Computed values

We ran r²SCAN on Co8Ni13B6Sb2 (space group Fm-3m, no. 225) and found that its cell volume per atom is 9.9 Å3/atom. When Ta7TlTe2 (space group P4/mmm, no. 123) is calculated with r2SCAN+rVV10, the cell volume per atom is 21.3 Å3/atom. When TiO2 (space group C2/m, no. 12) is calculated with r²SCAN, the cell volume per atom is 11.9 Å3/atom. Experiment gives TiO2 (P42/mnm) a volume of 10.41 Å³/atom (diffraction). When Nb2IrAl3 (space group P63/mmc) is calculated with r²SCAN, the cell volume per atom is 15.4 Å3/atom. We ran r²SCAN on RbScF4 (space group Pmmn, no. 59) and found that its cell volume per atom is 16.5 Å3/atom. When TiNbInB3 (space group P-3m1, no. 164) is calculated with r²SCAN, the cell volume per atom is 11.8 Å3/atom. When MgWN2 (space group R3m, no. 160) is calculated with HSE, the cell volume per atom is 9.7 Å3/atom. We ran r2SCAN+rVV10 on PbHf2O6 (space group P42/mnm) and found that its cell volume per atom is 13.0 Å3/atom. We ran r²SCAN on Nd7Ni6In2Sn (space group Amm2) and found that its cell volume per atom is 22.9 Å3/atom. We ran r²SCAN on TlScW2O8 (space group P2/c, no. 13) and found that its cell volume per atom is 13.6 Å3/atom. When Be2GaSi2N5 (space group P21, no. 4) is calculated with r²SCAN, the cell volume per atom is 8.9 Å3/atom. When antiperovskite Ca3SnO (space group Pm-3m, no. 221) is calculated with r2SCAN+rVV10, the cell volume per atom is 22.1 Å3/atom. When it is measured, the volume is 22.59 Å³/atom (diffraction). When LiB2N2 (space group Cm, no. 8) is calculated with r2SCAN+rVV10, the cell volume per atom is 8.9 Å3/atom. When Ba3SrGa2Sb2O12 (space group R3m, no. 160) is calculated with r²SCAN, the cell volume per atom is 13.7 Å3/atom. We ran r²SCAN on CoNi2Cu4 (space group I4/mmm, no. 139) and found that its cell volume per atom is 11.1 Å3/atom. We ran r²SCAN on VAs2 (space group C2/m) and found that its cell volume per atom is 16.0 Å3/atom.